DFT results

| Crystal | Symmetry | Functional | Remark | Result | lab value |
|---|---|---|---|---|---|
| Ga2 O5 Se1 | P2_1/c | r2SCAN+rVV10 | - | V/N 11 Å³/atom | - |
| AlTiS3 (aluminum titanium sulfide) | C2/m | r2SCAN+rVV10 | - | V/N 18 Å³/atom | - |
| GaMo3N5 (gallium molybdenum nitride) | P31m | r²SCAN | the magnetic order is undecided | highest magnetic moment on any atom 0.18 μ_B; saturation magnetisation μ_0M_s 0.01 T; absolute spin polarisation at the Fermi level 37 %; min(E_non-FM) − EFM -4 meV per magnetic atom | - |
| Bi1 O6 Si1 V1 | P-6c2 | r2SCAN+rVV10 | - | V/N 13 Å³/atom | - |
| Sr3LaScN4 (strontium lanthanum scandium nitride) | P-1 | r2SCAN+rVV10 | - | V/N 19 Å³/atom | - |
| Au1 O6 Sb1 Zn2 | P2_1/c | r2SCAN+rVV10 | - | volumetric mass density 7.80 g cm⁻³; decomposition energy (negative if stable) 30 meV atom⁻¹; E_coh 3.99 eV atom⁻¹ | - |
| Cr1 Cu1 Fe1 Pt1 W4 | P-1 | r²SCAN | - | volumetric mass density 15.71 g cm⁻³; decomposition energy (negative if stable) 87 meV atom⁻¹; E_coh 6.23 eV atom⁻¹; density of states at the Fermi energy 0.51 per eV per atom | - |
| N7 Nb1 Si4 | F-43m | AFQMC on cohesion (with the RPA's size correction) | - | auxiliary-field QMC cohesive energy E_coh 6.00 eV atom⁻¹; correlation fraction of the cohesive energy (E_coh^corr/E_coh) 42 % | - |
| Au2 F6 O2 | P-1 | r2SCAN+rVV10 | - | formation enthalpy -0.9 eV atom⁻¹ | - |
| CaRu2O5 (calcium ruthenium oxide) | C2/c | r²SCAN | - | V/N 11 Å³/atom | - |
| Co7Ge (cobalt germanide) | Pm-3 | r²SCAN | - | total magnetic moment per atom 1.6 μB/atom | - |
| Zn5O4 (zinc oxide) | R-3m | r²SCAN | - | V/N 11 Å³/atom | - |
| SrCaSc2O5 | P21/m | r²SCAN | - | calculated band gap 3.6 eV | - |
| Br2 Ca1 O6 | Fdd2 | HSE | - | calculated Eg (direct) 6.08 eV | - |
| BaMnCuAsTe | P4/nmm | r2SCAN+rVV10 | - | total magnetic moment per atom 0.0 μB/atom | - |
| NiWO4 (nickel tungsten oxide) | I4_1md | r2SCAN+U | the magnetic order is undecided | highest magnetic moment on any atom 1.69 μ_B; saturation magnetisation μ_0M_s 0.36 T; min(E_non-FM) − EFM 0.4 meV per magnetic atom | NiWO4 (P2/c): ordered moment 2.25 μB (for Ni, by neutron diffraction, on a single crystal) |